tetragonal Al1 In1 P2 [P-4m2, No. 115], under uniaxial strain of -3% in the [001] direction, other dimensions fixed; GGA-PBEsol; lowest optical phonon at the zone centre (negative if imaginary) 90.85 cm⁻¹
ZrO2 [P42/nmc]; AM05; volume 11.1 Å³ per atom; vs expt.: volume = 11.13 Å³/atom (diffraction)
orthorhombic Au1 La1 [Cmcm, No. 63]; GGA-PBEsol (remark: without LO-TO splitting); highest zone-center phonon 122 cm⁻¹
monoclinic Mn1 Nb1 Pb2 Si2 [C2/m, No. 12]; optB88-vdW (remark: doubtful: it includes the strain energy of another functional's geometry); formation energy 0.36 eV per atom